Calculated properties

DFT (PBEsol) gives Mg2SnGeO6 in R3 a mean electronic relative permittivity of 3.829, a long-wavelength refractive index (mean over directions) of 1.957 and a birefringence (extraordinary less ordinary index) of -0.103.
AM05 predicts that quicklime has a mean electronic relative permittivity of 3.843, a long-wavelength refractive index (mean over directions) of 1.960 and a birefringence (extraordinary less ordinary index) of 0.000. As measured, it has an electronic permittivity of 3.28 (square of refractive index, labelled sodium D line) and a refractive index of 1.837 (at 600 nm).